NaSbTe$_2$ (Cc) was studied in r2SCAN+rVV10, where its V/N equals 32.5 Å³ per atom.

CsSbCl6 (C2/c) was studied in r2SCAN+rVV10, where its V/N equals 28.9 Å³ per atom.

HfMo$_8$Ga (C2/m) (ISPIN = 1) was studied in DFT-r2SCAN, where its V/N equals 15.9 Å³ per atom.

Within r2SCAN+rVV10, TaTe$_3$ (P2$_1$/m) is found to have a V/N of 28.3 Å³ per atom.

Li2PbGe (Fm-3m) was studied in r2SCAN+rVV10, where its V/N equals 18.5 Å³ per atom.

LiWSbO6 (Pbcn) was studied in r2SCAN+D4, where its V/N equals 11.0 Å³ per atom.

Within DFT-r2SCAN, RbN$_3$ (rubidium azide) (C2/m) is found to have a V/N of 18.9 Å³ per atom.

Within DFT-r2SCAN, La3As2Te (P-3m1) is found to have a V/N of 31.2 Å³ per atom.

Within r2SCAN+rVV10, BiZnF$_6$ (P4/m) is found to have a V/N of 16.7 Å³ per atom.

Within r2SCAN+rVV10, Ba$_2$NI (R3m) is found to have a V/N of 31.0 Å³ per atom.

RbIO$_3$ (rubidium iodate) (Cc) was studied in DFT-r2SCAN, where its V/N equals 19.9 Å³ per atom. As measured, RbIO3 (Pm-3m) has a volume of 18.47 Å³/atom (diffraction).

Within DFT-r2SCAN, Ra$_2$CuHg (R3m) is found to have a V/N of 43.3 Å³ per atom.

ScRhH (P4/mmm) was studied in DFT-PBEsol, where its V/N equals 11.8 Å³ per atom.

RaBaNb$_2$O$_7$ (Cmc2$_1$) was studied in DFT-r2SCAN, where its V/N equals 15.3 Å³ per atom.

HgTaS$_2$ (P$\bar{6}$m2) was studied in DFT-r2SCAN, where its V/N equals 22.4 Å³ per atom.

ScNi$_2$GaAl$_4$ (I4/mmm) was studied in DFT-r2SCAN, where its V/N equals 14.5 Å³ per atom.

Within r2SCAN+rVV10, K$_4$Cu$_{12}$Se$_{11}$ (I$\bar{4}$2m) is found to have a V/N of 22.7 Å³ per atom.

Al2SnO5 (Cmcm) was studied in DFT-r2SCAN, where its V/N equals 10.9 Å³ per atom.

Within r2SCAN+rVV10, Ba$_2$CaCl$_6$ (Immm) is found to have a V/N of 29.7 Å³ per atom.

Li$_2$NbAgB$_4$ (P$\bar{6}$m2) was studied in r2SCAN+rVV10, where its V/N equals 10.8 Å³ per atom.

CsScTe$_3$ (P2$_1$/c) (ISPIN = 1) was studied in DFT-r2SCAN, where its V/N equals 38.3 Å³ per atom.

Within DFT-r2SCAN, LiMgVO$_4$ (I2$_1$2$_1$2$_1$) is found to have a V/N of 11.9 Å³ per atom. In experiments on LiMgVO4 (Cmcm), the volume is 10.80 Å³/atom (293 K, diffraction).

Within r2SCAN+D4, AgHgAlSe$_3$ (C222$_1$) is found to have a V/N of 25.4 Å³ per atom.

Within DFT-r2SCAN, Hg$_3$Tl$_7$ (P6$_3$mc) is found to have a V/N of 29.8 Å³ per atom.

Sc$_3$RuC$_4$ (Immm) was studied in DFT-r2SCAN, where its V/N equals 11.5 Å³ per atom. In experiments on it, the volume is 11.51 Å³/atom (293 K, diffraction).

KTl$_2$F$_3$ (I4/mmm) was studied in r2SCAN+rVV10, where its V/N equals 20.1 Å³ per atom.

La2Pd2Pb (P4/mbm) was studied in DFT-r2SCAN, where its V/N equals 25.3 Å³ per atom. As measured, it has a volume of 24.87 Å³/atom (diffraction).

Within DFT-r2SCAN, BaAg2GeS4 (I-42m) is found to have a V/N of 23.7 Å³ per atom. As measured, it has a volume of 23.36 Å³/atom (diffraction).

Ba$_3$TiS$_5$ (I4/mcm) was studied in r2SCAN+rVV10, where its V/N equals 27.3 Å³ per atom. As measured, it has a volume of 27.40 Å³/atom (diffraction).

Within DFT-r2SCAN, Na$_2$As$_2$SeS$_3$ (P1) is found to have a V/N of 24.5 Å³ per atom.

ZnZrN$_2$ (R$\bar{3}$m) was studied in r2SCAN+D4, where its V/N equals 12.3 Å³ per atom.

K$_2$InSb$_2$ (Pnma) was studied in r2SCAN+rVV10, where its V/N equals 37.5 Å³ per atom.